{"formula": "YMnCrSi2", "sg": "I-4m2", "case": "La_Y defect, 1 of 5 replaced", "xc": "PBEsol", "a [Å]": 3.912, "lattice parameter c [Å]": 10.37, "avg. dopant–NN distance (16 neighbors) [Å]": 3.149, "volume change per atom [%]": 2.347}
{"formula": "Hf3SiN", "sg": "Cmcm", "xc": "r²SCAN", "a [Å]": 3.397, "lattice parameter b [Å]": 11.00, "lattice parameter c [Å]": 8.464, "crystallographic density Dx [g/cc]": 12.13, "average nearest-neighbor distance [Å]": 2.332, "minimum interatomic distance [Å]": 2.209}
{"formula": "Cd3ZnSe2Te2", "sg": "Amm2", "case": "Bi_Te defect, 1 of 8 replaced", "xc": "r²SCAN", "a [Å]": 4.380, "lattice parameter b [Å]": 8.772, "lattice parameter c [Å]": 12.66, "avg. dopant–NN distance (4 neighbors) [Å]": 2.804, "volume change per atom [%]": 0.414}
{"formula": "Pt3S4Te2", "sg": "C2/m", "case": "P_Te defect, 1 of 6 replaced", "xc": "r2SCAN+D3(BJ)", "a [Å]": 6.412, "lattice parameter b [Å]": 11.08, "lattice parameter c [Å]": 5.141, "avg. dopant–NN distance (3 neighbors) [Å]": 2.411, "volume change per atom [%]": -8.188}
{"formula": "V5B6", "sg": "Cmmm", "lab value": "a = 2.974 Å (quoted experiment, on the paper's own axes)", "xc": "r²SCAN", "a [Å]": 2.965, "lattice parameter b [Å]": 21.13, "lattice parameter c [Å]": 3.030}
{"formula": "Zr3Si3N8", "sg": "R3", "case": "O_N defect (next to 3 Zr), 1 of 16 replaced", "xc": "r²SCAN", "a [Å]": 9.235, "lattice parameter c [Å]": 6.707, "avg. dopant–NN distance (3 neighbors) [Å]": 2.000, "volume change per atom [%]": -0.309}
{"formula": "SrRuO3", "sg": "I4/mcm", "case": "Ge substituting for O (6-fold site), 1 in 24", "xc": "r²SCAN", "a [Å]": 5.536, "lattice parameter c [Å]": 8.228, "avg. dopant–NN distance (2 neighbors) [Å]": 2.132, "volume change per atom [%]": 3.950}
{"formula": "RbMgBO3", "sg": "P2_13", "xc": "r²SCAN", "a [Å]": 6.930}